LDA gives GdAgS2 [R3m] ((0001) in-plane biaxial strain of -3.6%) a highest spin moment of any atom of 6.882 μ_B. PBE gives Li2VO3 [Cc] (antiferromagnetic order between adjacent (001) planes) a highest spin moment of any atom of 0.542 μ_B and an energy difference E − E_FM (reference initialized as FM) of 98.68 meV per V atom. PBE+U gives Ca2NiMoO6 [Fm-3m] a highest spin moment of any atom of 1.780 μ_B. r²SCAN predicts that Cu4NiF7 [F-43m] has a highest spin moment of any atom of 1.740 μ_B. PBEsol gives caesium silver iron chloride [P4/mmm] a highest spin moment of any atom of 3.720 μ_B. In experiments on Cs2AgFeCl6 (Fm-3m), the ordered moment is 3.5 μB (for Fe, 1.5 K, neutron powder diffraction). PBE gives CuMnO2 [C2/m] (-1.5% uniaxial strain along [010]) a highest spin moment of any atom of 3.619 μ_B. Experimentally, CuMnO2 (C2/m) has an ordered moment of 3.03 μB (for Mn, roughly, at 4 K, by neutron diffraction, on a powder). r²SCAN gives Cu2Mn5Si4O14 [P-1] a highest spin moment of any atom of 4.530 μ_B. r²SCAN predicts that CdMnNb2O7 [Ima2] has a highest spin moment of any atom of 4.580 μ_B. r²SCAN gives Sr3Fe2WO9 [P63/mmc] a highest spin moment of any atom of 4.060 μ_B. r²SCAN gives Mn2Sb2Fe2O9 [P21/c] a highest spin moment of any atom of 3.950 μ_B. PBE gives O3-sodium chromium oxide (remark: not the ground state) a highest spin moment of any atom of 2.704 μ_B. r²SCAN predicts that Mn3SbO4F3 [R3] has a highest spin moment of any atom of 4.540 μ_B.